| Crystal | Symmetry | Case | Theory | Result | experiment |
|---|---|---|---|---|---|
| Mo3C2 | P63/mmc | - | r2SCAN meta-GGA | unit-cell edge length a 3.095 Å; unit-cell parameter c 14.69 Å; mass density 8.500 g/cm³; mean nearest-neighbour (NN) spacing 2.103 Å | a = 3.01 Å (η, hexagonal) |
| ordered Si0.5Ge0.5 | Iba2 | - | r2SCAN meta-GGA | unit-cell edge length a 6.787 Å; b 6.795 Å; unit-cell parameter c 6.791 Å; mass density 4.272 g/cm³; mean nearest-neighbour (NN) spacing 2.368 Å | - |
| LaYAl2O6 | R32 | - | DFT (PBE) | unit-cell edge length a 5.370 Å; unit-cell parameter c 13.02 Å; mass density 5.790 g/cm³; mean nearest-neighbour (NN) spacing 2.005 Å | - |
| HfZr2MoC2N2 | Cm | +1.5% biaxial strain in the (001) plane | r2SCAN meta-GGA | unit-cell edge length a 12.65 Å; b 3.238 Å; unit-cell parameter c 5.528 Å; mass density 8.389 g/cm³; mean nearest-neighbour (NN) spacing 2.241 Å; shortest C–neighbor distance in the first coordination shell 2.204 Å | - |
| ordered GeTe0.5Se0.5 | R3m | -2% biaxial strain in the (0001) plane | DFT (PBEsol) | unit-cell edge length a 3.965 Å; unit-cell parameter c 41.44 Å; mass density 6.213 g/cm³; mean nearest-neighbour (NN) spacing 2.720 Å; shortest Ge–neighbor distance in the first coordination shell 2.653 Å; largest Ge–ligand distance in the first coordination shell 3.096 Å | - |
| B2 HfCo | Pm-3m | - | DFT (PBE) | unit-cell edge length a 3.172 Å; mass density 12.35 g/cm³; mean nearest-neighbour (NN) spacing 2.747 Å | a = 3.165 Å (primitive cubic, powder, mechanically alloyed) |
| ordered InP0.6As0.4 | R3m | - | DFT (PBEsol) | unit-cell edge length a 4.216 Å; unit-cell parameter c 51.65 Å; mass density 5.117 g/cm³; mean nearest-neighbour (NN) spacing 2.568 Å; shortest P–neighbor distance in the first coordination shell 2.547 Å; largest P–ligand distance in the first coordination shell 2.568 Å | - |
| Li2FeNiO4 | I-4m2 | +0.8% biaxial strain in the (110) plane | DFT (PBEsol) | unit-cell edge length a 4.014 Å; unit-cell parameter c 8.187 Å; mass density 4.846 g/cm³; mean nearest-neighbour (NN) spacing 1.919 Å; shortest Li–neighbor distance in the first coordination shell 2.012 Å; largest Li–ligand distance in the first coordination shell 2.226 Å | - |
| monoclinic Ga2O3 | - | +0.75% biaxial strain in the (010) plane | DFT (PBEsol) | unit-cell edge length a 12.37 Å; b 3.037 Å; unit-cell parameter c 5.857 Å; mass density 5.822 g/cm³; mean nearest-neighbour (NN) spacing 1.874 Å; shortest Ga–neighbor distance in the first coordination shell 1.844 Å | Ga2O3 (C2/m): a = 12.226, b = 3.039, c = 5.808 Å (295 K, powder X-ray diffraction, on the paper's own axes); unstrained Ga2O3 (beta, C2/m): density 5.88 g/cm³ |
| MoVS4 | P-6m2 | +1% uniaxial strain along [1-100] | PBE+D3(BJ) | unit-cell edge length a 3.165 Å; unit-cell parameter c 11.80 Å; mass density 4.491 g/cm³; mean nearest-neighbour (NN) spacing 2.369 Å; shortest V–neighbor distance in the first coordination shell 2.342 Å; largest V–ligand distance in the first coordination shell 2.350 Å | - |
| Rb2InGaSe4 | I-42m | - | DFT (PBEsol) | unit-cell edge length a 8.217 Å; unit-cell parameter c 6.779 Å; mass density 4.872 g/cm³; mean nearest-neighbour (NN) spacing 2.707 Å | - |
| GaAlBN3 | P3m1 | - | rev-vdW-DF2 | unit-cell edge length a 2.927 Å; unit-cell parameter c 14.79 Å; mass density 4.524 g/cm³; mean nearest-neighbour (NN) spacing 1.773 Å | - |
| Na3HF2 | C2/m | - | DFT (PBE) | unit-cell edge length a 10.60 Å; b 4.728 Å; unit-cell parameter c 6.697 Å; mass density 2.254 g/cm³; mean nearest-neighbour (NN) spacing 2.349 Å; interaxial angle β in the conventional cell 108.5 deg | - |
| hcp Tc | - | at 10 GPa | DFT (PBEsol) | unit-cell edge length a 2.697 Å; unit-cell parameter c 4.310 Å; mass density 11.98 g/cm³; mean nearest-neighbour (NN) spacing 2.659 Å; shortest Tc–neighbor distance in the first coordination shell 2.659 Å; largest Tc–ligand distance in the first coordination shell 2.697 Å | Tc (P63/mmc) at ambient pressure: density 11490 kg/m³ (isotope 99Tc); Tc (hcp, P63/mmc) at ambient pressure: a = 2.73 Å (298 K) |
| HfMoO5 | Pmn21 | - | DFT (PBE) | unit-cell edge length a 3.857 Å; b 3.969 Å; unit-cell parameter c 13.26 Å; mass density 5.799 g/cm³; mean nearest-neighbour (NN) spacing 1.890 Å; shortest Mo–neighbor distance in the first coordination shell 1.726 Å | - |
| Ni2Cu5 | C2/m | - | DFT (PBEsol) | unit-cell edge length a 8.273 Å; b 2.496 Å; unit-cell parameter c 7.481 Å; mass density 9.399 g/cm³; mean nearest-neighbour (NN) spacing 2.478 Å; interaxial angle β in the conventional cell 95.68 deg | - |
| Cs2Ni3P2I2 | Fmm2 | -0.5% biaxial strain in the (100) plane | DFT (PBEsol) | unit-cell edge length a 6.325 Å; b 14.86 Å; unit-cell parameter c 10.82 Å; mass density 4.948 g/cm³; mean nearest-neighbour (NN) spacing 2.586 Å; shortest Cs–neighbor distance in the first coordination shell 3.598 Å | - |
| ordered In0.75Ga0.25Se | P3m1 | +1% uniaxial strain along [11-20] | PBE+D3(BJ) | unit-cell edge length a 3.956 Å; unit-cell parameter c 16.52 Å; mass density 5.382 g/cm³; mean nearest-neighbour (NN) spacing 2.612 Å; shortest Ga–neighbor distance in the first coordination shell 2.536 Å; largest Ga–ligand distance in the first coordination shell 2.619 Å | - |
| ZrTi5N6 | C2/m | +1% biaxial strain in the (001) plane | r2SCAN meta-GGA | unit-cell edge length a 5.329 Å; b 9.233 Å; unit-cell parameter c 5.247 Å; mass density 5.669 g/cm³; mean nearest-neighbour (NN) spacing 2.114 Å; shortest N–neighbor distance in the first coordination shell 2.085 Å | - |
| FeNiB | Ima2 | - | DFT (PBEsol) | unit-cell edge length a 4.186 Å; b 4.987 Å; unit-cell parameter c 4.958 Å; mass density 8.043 g/cm³; mean nearest-neighbour (NN) spacing 2.112 Å; shortest Fe–neighbor distance in the first coordination shell 2.125 Å | - |
| YSc2In3N6 | Cm | -2.4% biaxial strain in the (001) plane | DFT (PBE) | unit-cell edge length a 16.61 Å; b 3.248 Å; unit-cell parameter c 5.854 Å; mass density 6.717 g/cm³; mean nearest-neighbour (NN) spacing 2.258 Å; shortest In–neighbor distance in the first coordination shell 2.249 Å | - |
| WMoS2Se2 | Pm | -1% biaxial strain in the (001) plane | PBE+D3(BJ) | unit-cell edge length a 5.504 Å; b 3.182 Å; unit-cell parameter c 12.56 Å; mass density 7.574 g/cm³; mean nearest-neighbour (NN) spacing 2.438 Å; shortest Mo–neighbor distance in the first coordination shell 2.395 Å | - |
| Nb3P | I-42m | at 10 GPa | DFT (PBEsol) | unit-cell edge length a 10.03 Å; unit-cell parameter c 4.899 Å; mass density 8.351 g/cm³; mean nearest-neighbour (NN) spacing 2.526 Å; shortest P–neighbor distance in the first coordination shell 2.515 Å; largest P–ligand distance in the first coordination shell 2.544 Å | Nb3P (P42/n) at ambient pressure: density 7.875 g/cm³ (X-ray) |
| monoclinic InGaO3 | - | -1.5% biaxial strain in the (001) plane | DFT (PBEsol) | unit-cell edge length a 12.80 Å; b 3.184 Å; unit-cell parameter c 6.087 Å; mass density 6.356 g/cm³; mean nearest-neighbour (NN) spacing 1.898 Å; shortest O–neighbor distance in the first coordination shell 1.828 Å | - |
| ordered Hf0.25Zr0.75O2 | I-42m | +1% uniaxial strain along [110] | DFT (PBEsol) | unit-cell edge length a 5.071 Å; unit-cell parameter c 10.32 Å; mass density 7.260 g/cm³; mean nearest-neighbour (NN) spacing 2.068 Å; shortest Zr–neighbor distance in the first coordination shell 2.069 Å; largest Zr–ligand distance in the first coordination shell 2.090 Å | - |
| Mn5Si3-type Y5Si3 | - | -1% uniaxial strain along [0001] | r2SCAN meta-GGA | unit-cell edge length a 8.467 Å; unit-cell parameter c 6.334 Å; mass density 4.466 g/cm³; mean nearest-neighbour (NN) spacing 2.945 Å; shortest Y–neighbor distance in the first coordination shell 2.910 Å; largest Y–ligand distance in the first coordination shell 3.780 Å | unstrained Y5Si3 (Mn5Si3 type, P63/mcm): density 4.46 g/cm³; unstrained Y5Si3 (P63/mcm): a = 8.41, c = 6.344 Å |
| ordered Cd0.5Zn0.5O | P3m1 | -1.2% biaxial strain in the (0001) plane | DFT (PBEsol) | unit-cell edge length a 3.333 Å; unit-cell parameter c 5.696 Å; mass density 6.358 g/cm³; mean nearest-neighbour (NN) spacing 2.010 Å; shortest Zn–neighbor distance in the first coordination shell 1.932 Å; largest Zn–ligand distance in the first coordination shell 2.017 Å | - |
| CuPt-ordered InGaAs2 | R3m | -1% biaxial strain in the (0001) plane | DFT (PBEsol) | unit-cell edge length a 4.114 Å; unit-cell parameter c 20.54 Å; mass density 5.533 g/cm³; mean nearest-neighbour (NN) spacing 2.491 Å; shortest Ga–neighbor distance in the first coordination shell 2.445 Å; largest Ga–ligand distance in the first coordination shell 2.497 Å | - |
| Sn2GeSi3N8 | Pm | - | DFT (PBEsol) | unit-cell edge length a 7.922 Å; b 3.099 Å; unit-cell parameter c 7.980 Å; mass density 4.826 g/cm³; mean nearest-neighbour (NN) spacing 1.801 Å; interaxial angle β in the conventional cell 117.2 deg | - |
| Ru2IrNiSi8 | R3m | at 15 GPa | DFT (PBE) | unit-cell edge length a 3.742 Å; unit-cell parameter c 40.72 Å; mass density 6.837 g/cm³; mean nearest-neighbour (NN) spacing 2.352 Å; shortest Ir–neighbor distance in the first coordination shell 2.370 Å; largest Ir–ligand distance in the first coordination shell 2.485 Å | - |
| La2Au4CdGe | R-3m | +0.8% biaxial strain in the (10-10) plane | DFT (PBEsol) | unit-cell edge length a 4.756 Å; unit-cell parameter c 27.02 Å; mass density 11.66 g/cm³; mean nearest-neighbour (NN) spacing 2.909 Å; shortest Au–neighbor distance in the first coordination shell 2.851 Å; largest Au–ligand distance in the first coordination shell 3.615 Å | - |
| δ′-Ti2N | I41/amd | -0.8% biaxial strain in the (001) plane | DFT (PBE) | unit-cell edge length a 4.115 Å; unit-cell parameter c 8.915 Å; mass density 4.828 g/cm³; mean nearest-neighbour (NN) spacing 2.058 Å; shortest N–neighbor distance in the first coordination shell 2.058 Å; largest N–ligand distance in the first coordination shell 2.065 Å | unstrained Ti2N (P42/mnm): density 4.91 g/cm³ (X-ray density); unstrained Ti2N (α, tetragonal, I41/amd): a = 4.14, c = 8.805 Å |